(100)-oriented HPN2 surface (P212121), film 7.0 angstroms in thickness; HISS (remark: doubtful: it includes the strain energy of another functional's geometry); surface energy 2.36 J/m²
InAg (P6/mmm), neutral indium vacancy (site 1 of 2), 36-atom host supercell, In-rich regime; DFT (PBEsol); formation energy 0.79 eV
(010)-oriented Cs2NH5 surface (Cm), film 10.9 angstroms in thickness; TASK (remark: doubtful); calculated E_gap 3.03 eV
rock-salt VN (Fm-3m); DFT (PBEsol); electronic density of states near the Fermi level (within about 0.4 eV) 0.849 states/eV per atom
Y4O (Pm-3m), yttrium-site hafnium (12-fold site), on 1 of 32 sublattice sites; rev-vdW-DF2; electronic density of states near the Fermi level (within about 0.4 eV) 1.170 states/eV per atom
CrAl (Fd-3m), Mn substituting for Cr, 1 in 16; r2SCAN meta-GGA (remark: doubtful: the moment doesn't fit the electron count, so bands are partly filled on this k-mesh); total spin moment per cell 0.803 μ_B; maximum atom-resolved spin moment 3.333 μ_B
NbW2Mo (F-43m), (110) surface, 9.0 Å film; HSE12 (remark: doubtful: it includes the strain energy of another functional's geometry); surface energy 3.45 J/m²
barite (BaSO4), (100) surface, film 4.4 angstroms in thickness; optB88-vdW; ionization potential 6.42 eV
(010)-oriented OsCs2O2F4 surface (C2/m), film 6.3 angstroms in thickness; DFT (PBEsol); surface energy 0.27 J/m²
TaRb2F2Br4 (C2/m), bromine-site selenium (site 2 of 2), on 1 of 16 sublattice sites; r2SCAN meta-GGA; substitution energy E_sub 0.29 eV
SrLaPt2As2 (P-3m1), (11-20) surface, 6.4 Å film; r2SCAN meta-GGA; electronic density of states near the Fermi level (within about 0.2 eV) 0.861 states/eV per atom
Zn2Cu2Ca3P4 (P-3m1), phosphorus-site germanium (3-fold site), on 1 of 12 sublattice sites; HSE06 hybrid DFT (remark: doubtful); total spin moment per cell 0.000 μ_B; maximum atom-resolved spin moment 0.000 μ_B
rutile (TiO2); DFT-LDA; V/N 10.1 A^3/atom [measured: volume 10.41 Å³/atom (diffraction)]
Ga5Zn3Sr2 (P-4m2), neutral strontium vacancy, 30-atom supercell, elemental reference states; DFT-LDA (remark: doubtful: it includes the strain energy of another functional's geometry); formation energy 3.85 eV
RbICl (P-1), (100) surface, 9.1 Å film; DFT-LDA; E_vac − E_CBM 3.78 eV
BeCsCl3 (C2/m); PET-OMat-S (machine-learned potential); enthalpy of formation -1.91 eV/atom
CsCu2Cl2I (P21/m), (100) surface, 21.2 Å film; DFT (PBEsol); E_vac − E_CBM 2.39 eV
(100)-oriented Pd5V surface (Cmmm), film 3.8 angstroms in thickness; DFT-LDA; E_vac − EF 4.95 eV
YHOS (P21/m), (010) surface, 9.7 Å film; r2SCAN meta-GGA; ionization potential 5.10 eV
CuPt (Pmc21); HSE06 hybrid DFT; electronic density of states near the Fermi level (within about 0.4 eV) 0.439 states/eV per atom
RhTeBr (P21/m), sheet, 4 layers; rVV10 (remark: doubtful: the gap is so narrow that the bands may be inverted); hole conductivity effective mass (directional harmonic mean) 0.276 m_0
(100)-oriented CdRb2F2Cl2 surface (I4/mmm), film 4.6 angstroms in thickness; DFT-LDA; ionization potential 6.49 eV
GaCoMnNb (F-43m), neutral gallium vacancy, 32-atom supercell; DFT (PBEsol) (remark: doubtful: the average over energy may be far from the value at the Fermi level itself, and can even change the other way); electronic density of states near the Fermi level (within about 0.4 eV) 1.131 states/eV per atom
(100)-oriented Sn3Ag2Se8 surface (C2/m), film 12.5 angstroms in thickness; r2SCAN meta-GGA; mean nearest-neighbour distance 2.672 Å; height difference between the highest and lowest nuclei in the film 9.829 Å; shortest interatomic distance 2.624 Å
BaLaS2F (P4/nmm); PET-MAD-S 1.6 (machine-learned potential); elastic stiffness c44 12.95 GPa; Hill-averaged Poisson ratio 0.323
lacunar spinel GaV4Se8 (F-43m); r2SCAN meta-GGA; electronic density of states near the Fermi level (within about 0.4 eV) 0.401 states/eV per atom; DOS spin polarization near EF 19.99 %; maximum atom-resolved spin moment 1.359 μ_B
Pt2S3Se (Pm), neutral platinum vacancy (next to 5 S and 1 Se), 24-atom supercell, elemental reference states; rev-vdW-DF2 (remark: doubtful: the cell, or its vacuum, may be too small for this result); formation energy 3.06 eV
Al2Y6C (Fm-3m); DFT (PBEsol); bulk modulus K 63 GPa
SnHgCs2Te4 (I-42m); DFT (PBEsol); hole conductivity effective mass (directional harmonic mean) 0.477 m_0; Hill-averaged shear modulus GH 7.52 GPa; VRH-averaged elastic modulus E 19.55 GPa; elastic stiffness c11 27.58 GPa; elastic stiffness c12 10.44 GPa
Ge11Si (Pm), neutral silicon vacancy, 48-atom supercell; WC; calculated E_LUMO − E_HOMO 0.000 eV
(100)-oriented Au4Pd4Cr surface (I4/mmm), film 8.4 angstroms in thickness; DFT (PBEsol) (remark: not the ground state); surface energy 1.76 J/m²
(101)-oriented Bi2AuCa surface (P4/nmm), film 12.6 angstroms in thickness; HSE06 hybrid DFT; E_vac − EF 4.16 eV